crystal & space group & system & functional & remark & result & experiment \\
\hline
HfZr2Nb2O10 & R-3m & -1% biaxial strain in the (0001) plane & SevenNet-0 (machine-learned potential) & - & strain energy E$_s$ 1.690 meV atom⁻¹; mean biaxial stress (tension positive) -2.473 GPa & - \\
Co$_3$Fe & Pm-3m & - & DFT-PBEsol & - & electronic density of states near the Fermi level (within about 0.2 eV) 1.026 states/eV per atom; average band velocity magnitude at E$_F$ 3.461 10⁵ m/s; largest local spin magnetic moment μ$_{spin}$ 2.578 μB & - \\
ordered GaSe$_{0.5}$S$_{0.5}$ & - & 2D sheet, +1% equibiaxial in-plane strain & RPBE & - & average electron effective mass 0.19 mₑ & - \\
ordered Sn$_{0.5}$Ge$_{0.5}$Se$_{0.5}$Te$_{0.5}$ & - & 2D sheet, uniaxial Δa/a$_0$ = +1.6% at fixed transverse dimensions, with a the shortest lattice vector & HSE06@PBE & doubtful & VBM depth below vacuum 4.11 eV & - \\
GeIn$_3$SbSe$_7$ & P3m1 & - & DFT-r2SCAN & - & average electron effective mass 0.32 mₑ & - \\
InGaO3 & R-3 & -1.2% biaxial strain in the (0001) plane & DFT-PBEsol & - & unit-cell parameter a 5.179 Å; c-axis lattice parameter 14.27 Å; density ρ 6.990 g/cc; average nearest-neighbor distance ⟨d$_{NN}$⟩ 1.977 Å; shortest center-to-vertex distance in the Ga coordination polyhedron 1.946 Å; longest Ga–neighbour distance in the first coordination sphere 2.058 Å & - \\
wurtzite SiGe & P63mc & - & GFN1-xTB (tight binding) & - & polycrystalline shear modulus in the Voigt-Reuss-Hill approximation 37.50 GPa; Young's modulus E in the Hill approximation 96.54 GPa; energy relative to the Pmna phase 31.61 meV atom⁻¹ & - \\
ordered InP$_{0.375}$As$_{0.625}$ & P2 & - & DFT-HSE06 & - & calculated minimum direct band gap 0.733 eV & - \\
GeTiO$_4$ & F-43m & in the unit cell of GeSiO$_4$ & DFT-r2SCAN & - & average electron effective mass 0.71 mₑ & - \\
Al$_3$P$_2$As & P-3m1 & (0001) in-plane biaxial strain of +2% & DFT-r2SCAN & - & mean atomic volume 17.2 Å³ per atom & - \\
Ba$_2$Mn$_2$OSe$_2$F$_2$ & I4/mmm & ferromagnetic (101) sheets with alternating magnetization & LDA+U & - & calculated minimum direct band gap 2.027 eV & - \\
ordered Mg$_{0.5}$Zn$_{0.5}$O & Pmc2$_1$ & - & SCAN & - & calculated minimum direct band gap 2.590 eV & Mg0.5Zn0.5O (alloy, P63mc): band gap 4.5 eV (film) \\
NbZrTiN$_3$ & P3m1 & - & PET-OMat-S (machine-learned potential) & - & polycrystalline shear modulus in the Voigt-Reuss-Hill approximation 124.0 GPa; Young's modulus E in the Hill approximation 321.8 GPa; elastic tensor component C$_{11}$ 410.7 GPa; elastic tensor component C$_{12}$ 160.3 GPa; elastic tensor component C$_{13}$ 214.1 GPa; elastic tensor component C$_{33}$ 387.2 GPa & - \\
ordered VMoGe$_{1.5}$Si$_{2.5}$ & Amm2 & - & SCAN & doubtful: it includes the strain energy of another functional's geometry & ΔE$_f$ -0.30 eV per atom & - \\
Hf$_3$NbN$_4$ & Pm-3m & - & DFT-r2SCAN & - & mean atomic volume 11.3 Å³ per atom & - \\
NbMoN2 & P3m1 & - & DFT (LDA) & - & electronic density of states near the Fermi level (within about 0.2 eV) 0.595 states/eV per atom; average band velocity magnitude at E$_F$ 3.249 10⁵ m/s & - \\
ordered Si$_{2.5}$Ge$_{0.5}$C$_2$ & Cm & (001) in-plane biaxial strain of +2.4% & DFT-PBEsol & - & unit-cell parameter a 11.05 Å; lattice parameter b 3.233 Å; c-axis lattice parameter 8.025 Å; density ρ 3.511 g/cc; average nearest-neighbor distance ⟨d$_{NN}$⟩ 1.960 Å; shortest center-to-vertex distance in the Ge coordination polyhedron 2.302 Å & - \\
PbPS$_3$ & - & 2D sheet, +4% equibiaxial in-plane strain & LAK & - & EA 4.37 eV & - \\
ordered Cd$_{0.2}$Zn$_{0.8}$S$_{0.8}$Se$_{0.2}$ & R3m & uniaxial [11-20] strain of -2.4% & DFT-PBEsol & - & mean atomic volume 20.7 Å³ per atom & - \\
PbSnI$_6$ & - & 2D sheet, +1.2% equibiaxial in-plane strain & DFT-PBEsol & - & direction-averaged hole mass m$_h$ (harmonic mean) 1.393 mₑ; strain energy E$_s$ 0.623 meV atom⁻¹; average in-plane stress (tensile positive) 0.137 N/m & - \\
CoNiCuAl & I-4m2 & - & DFT-PBEsol & - & unit-cell parameter a 3.600 Å; c-axis lattice parameter 6.918 Å; density ρ 7.710 g/cc; average nearest-neighbor distance ⟨d$_{NN}$⟩ 2.496 Å & - \\
SrPbZr$_2$O$_6$ & I-42m & uniaxial [100] strain of +3% & DFT-PBEsol & - & mean atomic volume 14.0 Å³ per atom & - \\
body-centered cubic gold & - & - & PET-OMAD-S (machine-learned potential) & - & energy relative to fcc 20.02 meV atom⁻¹ & - \\
ordered Sc$_{0.25}$In$_{0.5}$Ga$_{0.25}$N & Cmmm & uniaxial [001] strain of +1.5% & DFT-PBE & - & mean atomic volume 12.0 Å³ per atom & - \\